Calculated properties

Calculations on a neutral O vacancy in MgNi4O6 in Cmcm with r²SCAN yield a net magnetic moment of the vacancy supercell relative to the pristine supercell of 4.31 μB.

Calculations on PbHf<sub>2</sub>O<sub>5</sub> in Cmmm with r²SCAN yield a bulk modulus B of 185 GPa.

With r²SCAN, we obtain for the (21-30) surface of KMo3Se3 in P63/m a surface energy σ of 0.23 J/m2.

Calculations on the Ga<sub>2</sub>O<sub>3</sub>(001) surface in Pbcn with r²SCAN yield a surface energy σ of 1.45 J/m2.

With r²SCAN, we obtain for BaRhAs in P2<sub>1</sub>3 a cell volume per atom of 24.9 Å3/atom.

With r2SCAN+rVV10, we obtain for Cd<sub>4</sub>ZnTe<sub>5</sub> in R3m an equilibrium crystal shape (ECS) flatness of 1, an average surface energy of the equilibrium crystal shape of 0.37 J/m2 and a sphericity Ψ of the equilibrium particle shape of 0.90.

Calculations on cubic Sr<sub>2</sub>Si with HSE yield a calculated E<sub>g</sub> (direct) of 0.77 eV, a calculated SOC-corrected band gap of 0.74 eV, a crystallographic density D<sub>x</sub> of 3.04 g/cc and an energy above the convex hull of competing phases of 7 meV/atom.

With HSE06+D3, we obtain for In<sub>2</sub>SnBr<sub>6</sub> in R3 a cell volume per atom of 34.1 Å3/atom.

Calculations on the Ni<sub>8</sub>GeSi<sub>7</sub>(20-1) surface in P-1 (no spin) with r²SCAN yield a work function Φ of 5.00 eV.

Calculations on SrN<sub>2</sub> in I4/mmm with r²SCAN yield a bulk modulus B of 75 GPa. Experiment gives it a bulk modulus of 78 GPa (298 K, synchrotron powder XRD in a diamond-anvil cell).

Calculations on Rb<sub>8</sub>Na<sub>16</sub>NbSb<sub>7</sub>Se<sub>32</sub> in I-42m with HSEsol yield a magnetization M of 0.00 μB/atom.

With the study of adsorption in HSE06 (starting from r2SCAN+rVV10's structures), we obtain for the B3 BeTe(110) surface (slab: large) a H<sub>2</sub>O adsorption energy (HSE06) of -1.13 eV.

With r²SCAN, we obtain for the point defect V_Cu× in cubic PrCu₄Ag in F-43m (remark: 4f moments left out) a net magnetic moment of the vacancy supercell relative to the pristine supercell of 0.00 μB.

With r2SCAN+U, we obtain for the (110) surface of Rb2NiO2 in I4/mmm a surface energy σ of 0.21 J/m2.

Calculations on the (10-11) surface of Mn3Ru2Si3 in P63/mcm with r²SCAN yield a surface energy σ of 1.54 J/m2.

With HSE, we obtain for CaBiO<sub>3</sub> in R3 a calculated E<sub>g</sub> (direct) of 3.06 eV.

Calculations on U<sub>3</sub>Co<sub>2</sub>Ge<sub>7</sub> in Cmmm with r²SCAN yield a cell volume per atom of 18.2 Å3/atom.

With r²SCAN, we obtain for RbLaF4 in Pnma a magnetization M of 0.00 μB/atom.

With r²SCAN, we obtain for YBi<sub>3</sub>O<sub>6</sub> in P1 (no spin) a ΔE<sub>f</sub> of -1.87 eV per atom.

Calculations on Sr<sub>5</sub>Ga<sub>2</sub>Bi in I4/mcm with r2SCAN+rVV10 yield a crystallographic density D<sub>x</sub> of 4.63 g/cc, an energy above the convex hull of competing phases of -5 meV/atom, an atomisation energy per atom of 2.92 eV per atom and a density of states at the Fermi energy of 0.38 per eV per atom.

With GGA-PBEsol, we obtain for Fe<sub>3</sub>Sn in P6<sub>3</sub>/mmc a crystallographic density D<sub>x</sub> of 9.01 g/cc, an energy above the convex hull of competing phases of 71 meV/atom and a density of states at the Fermi energy of 0.66 per eV per atom.

Calculations on Pb<sub>7</sub>CdZr<sub>4</sub>Ti<sub>4</sub>O<sub>24</sub> in Fmm2 with r2SCANh yield a calculated SOC-corrected band gap of 3.31 eV, a crystallographic density D<sub>x</sub> of 7.74 g/cc and an energy above the convex hull of competing phases of 57 meV/atom.

With r²SCAN, we obtain for Sr<sub>4</sub>Al<sub>6</sub>MoO<sub>16</sub> in I-4m2 a crystallographic density D<sub>x</sub> of 3.38 g/cc, an energy above the convex hull of competing phases of 9 meV/atom and an atomisation energy per atom of 6.15 eV per atom.

Calculations on the BaSrBiInO<sub>6</sub>(210) surface in F-43m with r²SCAN (remark: perhaps lowered by a distortion) yield a surface energy σ of 1.17 J/m2.